Simulation summary

monoclinic K2ThTe3 (C2/m, no. 12)
functional: HSE
atomic volume: 40 Å^3/atom

beta-digallium triselenide (Cc, no. 9)
functional: HSE
atomic volume: 25 Å^3/atom
measured: volume 24.56 Å³/atom (diffraction)

hexagonal CaNi5 (P6/mmm, no. 191)
functional: r²SCAN
atomic volume: 13 Å^3/atom

rhombohedral CdInSbTe (R3m, no. 160)
functional: HSEsol
atomic volume: 34 Å^3/atom

monoclinic Pr2C2H (C2/m, no. 12)
functional: r²SCAN
atomic volume: 17 Å^3/atom

orthorhombic LaPdIn2 (Cmcm, no. 63)
functional: r²SCAN
atomic volume: 24 Å^3/atom
measured: volume 23.24 Å³/atom (diffraction)

orthorhombic Hf2TiO6 (Pbcn, no. 60)
functional: r²SCAN
atomic volume: 11 Å^3/atom

monoclinic ZnNiGe2O6 (C2/c, no. 15)
functional: r²SCAN+U
atomic volume: 11 Å^3/atom

perovskite lanthanum indium oxide
functional: HSE
atomic volume: 14 Å^3/atom
measured: volume 13.97 Å³/atom (295 K, diffraction)

hexagonal CeNiTl (P-62m, no. 189)
functional: GGA-PBEsol
atomic volume: 21 Å^3/atom

rhombohedral Fe3Co2 (R-3m, no. 166)
functional: r²SCAN
atomic volume: 11 Å^3/atom

Na5CoO2Se (P4/mmm)
functional: r²SCAN+rVV10
atomic volume: 19 Å^3/atom

trigonal Pb3Zn3V2TeO14 (P321, no. 150)
functional: HSE
atomic volume: 15 Å^3/atom
measured: volume 14.47 Å³/atom (293 K, diffraction)

tetragonal RbPrTe4 (P4/nbm, no. 125)
functional: r²SCAN
atomic volume: 38 Å^3/atom
measured: volume 36.39 Å³/atom (diffraction)

tetragonal Ca5Hg3 (I4/mcm, no. 140)
functional: r²SCAN
atomic volume: 31 Å^3/atom
measured: volume 30.81 Å³/atom (diffraction)

Hg2CdZnS4 (I-42m)
functional: r²SCAN+rVV10
atomic volume: 24 Å^3/atom